DFT results

inverse spinel magnesium gallate (Imma) / HSE06@PBE / calculated lowest direct band-gap energy E_dir 4.068 eV
K4HBr3 (P4/mmm) / DFT (PBEsol) / enthalpy of formation -1.41 eV per atom
trigonal Sc2Ge2O5 (P-3m1) / rev-vdW-DF2 / average volume per atom 13.1 Å3/atom
orthorhombic Hf2Zr2TiN5 (Immm), ε_biax = -3% in the (010) plane / DFT (PBEsol) / longest Ti–neighbour distance in the first coordination sphere 2.266 Å / εzz (z normal to the (010) plane) 1.265 %
cubic cobalt (Co) (Fd-3m) / DFT (r2SCAN) (remark: without LO-TO splitting) / highest phonon wavenumber at q = 0 (without LO–TO splitting) 447 cm⁻¹
AlSb (F-43m) / PBE0 / calculated lowest direct band-gap energy E_dir 2.906 eV; vs lab value: smallest direct gap = 2.2 eV (zincblende, 300 K)
monoclinic Ag2SnCSiO7 (P21/m) / DFT (PBE) / average electron effective mass 0.44 mₑ
Mg5ZnO6 (Cmmm), at 4 GPa / DFT (PBEsol) / orientationally averaged effective hole mass (harmonic average) 0.809 mₑ
tetragonal RbLaVO4 (P4/nmm) / PBE+U / unit-cell parameter a 3.974 Å / unit cell dimension c 13.42 Å
Co2FeAl (Cmmm) / DFT (PBEsol) / maximum local spin moment 2.710 μB / total energy with respect to the Cmcm structure 13.15 meV per atom; vs lab value: CoFe0.5Al0.5 (Pm-3m): ordered moment = 2.68 μB (film, 10 nm, for Fe, 300 K, XMCD sum rules)
Fe15Co (Pm-3m) / DFT (PBEsol) / average DOS within approximately ±0.4 eV of the Fermi level 0.897 states/eV per atom / near-EF spin polarization 27.63 % / maximum local spin moment 2.248 μB
orthorhombic GeHf2O6 (C222) / MACE-MPA-0+D3(BJ) (machine-learned potential) / enthalpy of formation -2.85 eV per atom
monoclinic Sn3GeSi2N8 (Pm), ε_biax = +1% in the (100) plane / HSE06@PBE / calculated lowest direct band-gap energy E_dir 2.246 eV
cubic Ti3NiAl2C (Fd-3m) / DFT (PBE) / unit-cell parameter a 11.46 Å
cubic IrCoCuAl (F-43m) / PET-OMat-S (machine-learned potential) / bulk elastic modulus 188 GPa
fluorite-type Al2Cu / DFT (PBEsol) / enthalpy of formation -0.18 eV per atom; vs lab value: Al2Cu (I4/mcm): formation enthalpy = -9.75 kcal/mol (298 K)
trigonal HfSnSe2Te2 (P3m1), in the HfPtSe2Te2 lattice / r2SCAN+rVV10 / average DOS within approximately ±0.2 eV of the Fermi level 0.161 states/eV per atom
SnSeTe, two-dimensional crystal, +3.6% in-plane biaxial strain / DFT (r2SCAN) / frequency of the lowest Γ-point optical mode (negative values denote imaginary frequencies) 85.48 cm⁻¹
rhombohedral CdZn3S2Se2 (R3m), ε_biax = +1.2% in the (11-20) plane / DFT (PBEsol) (remark: doubtful) / static dielectric constant κ 10.2
orthorhombic SiSe2 (Ibam) / PBE0 / calculated lowest direct band-gap energy E_dir 3.487 eV
cubic Rb2PbCuBr6 (Fm-3m) / PET-OMat-S (machine-learned potential) / frequency of the lowest Γ-point optical mode (negative values denote imaginary frequencies) -25.58 cm⁻¹
rhombohedral NiCu4 (R-3m) / MEAM (force field) / frequency of the lowest Γ-point optical mode (negative values denote imaginary frequencies) 68.52 cm⁻¹
cubic BaCaFeNbO6 (F-43m), in the SrCaFeNbO6 lattice / LAK / magnetic moment per atom 0.50 μB/atom
SrRu2GeO6 (P4/mmm), at 2 GPa / DFT (PBEsol) / unit-cell parameter a 3.871 Å / unit cell dimension c 7.736 Å / crystallographic density Dx 6.566 g cm⁻³ / ⟨dNN⟩ 2.087 Å / ⟨d⟩ from the Ru site to its 6 NNs 1.935 Å
trigonal MoReS4 (P-3m1), pressure: 0.5 GPa / PBE+D3(BJ) / relative volume change -0.928 %
Ru5Rh (Pmm2), +2% biaxial strain in the (001) plane / PET-OMat-S (machine-learned potential) / strain energy Es 19.88 meV per atom / average in-plane stress (tensile positive) 11.12 GPa
GeSSe (P63mc) / PBE+D3(BJ) / enthalpy of formation -0.23 eV per atom
rhombohedral silver bismuth sulfide (AgBiS2) (R-3m) / SevenNet-0 (machine-learned potential) / average volume per atom 22.6 Å3/atom; vs lab value: AgBiS2 (P-3m1): volume = 22.79 Å³/atom (diffraction)
orthorhombic ZrSi2O6 (C222), ε_biax = +3% in the (001) plane / DFT (PBE) / average electron effective mass 0.70 mₑ
hexagonal AuC6 (P6/mmm) / GFN1-xTB (tight binding) (remark: doubtful: it relaxed to a cell whose proportions differ from the given one's by over 8%) / average volume per atom 13.6 Å3/atom
orthorhombic tantala (Ta2O5) (Cmmm), +0.8% [010] uniaxial strain / SevenNet-l3i5 (machine-learned potential) / strain energy Es 0.684 meV per atom / axial stress under uniaxial loading (tensile positive) 1.927 GPa
tetragonal KCaBi (P4/nmm) / PBEsol+D3(BJ) / average volume per atom 37.1 Å3/atom